Simulation summary

DFT-HSE06 predicts that HfZrTi2O8 (Pmm2) (+1.5% shear strain between [001] and [010]) has a computed energy gap of 3.6 eV. DFT (LDA) gives In₆AlAs₄Sb₃ (Imm2, orthorhombic) (+1% biaxial strain in the (001) plane) a computed energy gap of 0.0 eV. HSE06@PBE predicts that ordered In₀.₅Al₀.₅Sb (P3m1, trigonal) (+1.5% uniaxial strain along [11-20], other dimensions held) has a computed energy gap of 0.9 eV. DFT-PBE predicts that Y2ScInN4 (R3m) (-3.6% biaxial strain in the (0001) plane, other dimensions held) has a computed energy gap of 0.6 eV. HSE06@PBE gives HfSnO₄ (P2₁/c, monoclinic) a computed energy gap of 4.4 eV. rSCAN gives Cu3Au-type PtNi₃ a computed energy gap of 0.0 eV. PBEsol+SOC gives YN (yttrium nitride) (P6₃/mmc, hexagonal) a computed energy gap of 0.6 eV. Experimentally, YN (Fm-3m) has a band gap of 1.5 eV. revPBE gives Li₃FeF₆ (lithium hexafluoroferrate) (R3̄, rhombohedral) a computed energy gap of 1.5 eV. B3LYP gives SnGeTi4O12 (C2) a computed energy gap of 5.5 eV. r2SCAN+rVV10 gives ordered Sn₀.₅Ge₀.₅Se₀.₅Te₀.₅ (Pmc2₁, orthorhombic) a computed energy gap of 0.6 eV. rSCAN predicts that TiMo₂ReS₈ (Imm2, orthorhombic) has a computed energy gap of 0.0 eV. rev-vdW-DF2 gives Pb₂AsI (Amm2, orthorhombic) (at 3 GPa) (remark: doubtful: the gap is so narrow that the bands may be crossed or inverted) a computed energy gap of 0.1 eV. DFT-PBE gives ordered Sc₀.₂₅Ga₀.₅Al₀.₂₅N (P4̄2m, tetragonal) (at 4 GPa) a computed energy gap of 2.7 eV. DFT (LDA) predicts that BiSb3S3Te3 (R3m) (-1% uniaxial strain along [100]) has a computed energy gap of 0.3 eV. DFT-r2SCAN predicts that Hf2Nb (P-3m1) has a computed energy gap of 0.0 eV. B3LYP predicts that Ba₂ScTaO₆ (Pmm2, orthorhombic) (-1% biaxial strain in the (010) plane) has a computed energy gap of 2.7 eV. Measurements on unstrained Ba2ScTaO6 (Fm-3m) find a band gap of 4.66 eV (powder, diffuse reflectance). HSE06@PBE gives tetragonal LaOCl (P4/nmm) a computed energy gap of 6.4 eV. PW91 gives LaIrSi₃ (I4mm, tetragonal) a computed energy gap of 0.0 eV. In experiments on it, the band gap is 0 eV (a metal, no gap). LDA (VWN) gives CoPt₂RuSi₄ (Pm, monoclinic) a computed energy gap of 0.0 eV. r2SCANh gives Y₂Al₃B₃N₈ (Pm, monoclinic) a computed energy gap of 2.5 eV. DFT-PBEsol predicts that MgAg₂ (Cmcm, orthorhombic) has a computed energy gap of 0.0 eV. GW (G₀W₀@PBE) gives GaN (gallium nitride) (+1% biaxial strain in the (0001) plane) a computed energy gap of 2.7 eV. Measurements on unstrained GaN (2H, P63mc) find a band gap of 3.4 eV. DFT-PBE predicts that TaVTe₈ (P422, tetragonal) has a computed energy gap of 0.0 eV. revPBE gives TaMoSe4 (P-6m2) (+2% biaxial strain in the (0001) plane) a computed energy gap of 0.0 eV.